Li2PbGeS4 (No. 82) / PBE+D3 / computed band gap 1.24 eV [observed: Li2PbGeS4 (I-42m): optical gap 2.41 eV (reported as an indirect gap, at an unstated temperature)]
CdHg2Te3 (No. 5), under uniaxial strain of +0.75% in the [100] direction / HSE06@PBE / computed band gap 0.84 eV
Mo3CrS4Se4 (No. 156), under uniaxial strain of -1.6% in the [11-20] direction / rVV10 / mean transverse strain 0.367 %
Ga3NO3 (No. 176), -0.5% isotropic strain within the (0001) plane / PET-OMAD-S (machine-learned potential) / volume 13.0 Å³/atom
CdZnPF (No. 187) / LDA / density 5.342 g/cm³ / mean distance to the nearest neighbour 2.330 Å / lattice constant a 4.035 Å / lattice constant c 5.020 Å / mean distance from the Zn site to its 5 nearest neighbours 2.402 Å
AlC (No. 194) / PET-OMAD-S (machine-learned potential) / volume 11.4 Å³/atom
MnFeCo3Ni3 (No. 115), (001)-plane biaxial strain: +3.6%, cell clamped out of plane / PBEsol / magnetic moment 1.52 μB/atom
ordered Sn0.25Ge0.25Si0.5O2 (No. 156) / r2SCAN / electron effective mass 0.60 m_e
ordered MnZr0.5Ti0.5O3 (No. 146) / RPBE (remark: not the ground state) / magnetic moment 1.00 μB/atom
ordered W0.5Mo0.5Al5 (No. 149), uniaxially strained by -1.5% along [11-20], zero transverse strain / PBE / density of states within about 0.4 eV of the Fermi level 0.184 states/eV per atom / energy relative to the unstrained cell 2.801 meV/atom / uniaxial stress, positive in tension -3.854 GPa
InAlO3 (R32) / PBE / lattice constant a 5.240 Å / lattice constant c 13.76 Å / density 5.778 g/cm³ / mean distance to the nearest neighbour 1.991 Å
Al3As2Sb (I-4m2), +2% biaxial strain in the (001) plane / PBE / energy relative to the unstrained cell 5.847 meV/atom / mean in-plane stress, positive in tension 1.788 GPa
Cr3Si-type V3Ge / rSCAN / density of states within about 0.2 eV of the Fermi level 1.326 states/eV per atom
TiMoN2 (P-3m1) / r2SCAN / lowest optical phonon at the zone centre (negative if imaginary) 222.1 cm⁻¹
Nb3VSe4Te4 (No. 156) / PBEsol (remark: doubtful) / density of states within about 0.4 eV of the Fermi level 0.722 states/eV per atom / spin polarisation near the Fermi level -3.66 %
ordered Mg1.5Cd0.5NI (No. 35) / PET-OMat-S (machine-learned potential) / shear modulus (Hill average) 18.97 GPa / Young's modulus (Hill average) 50.40 GPa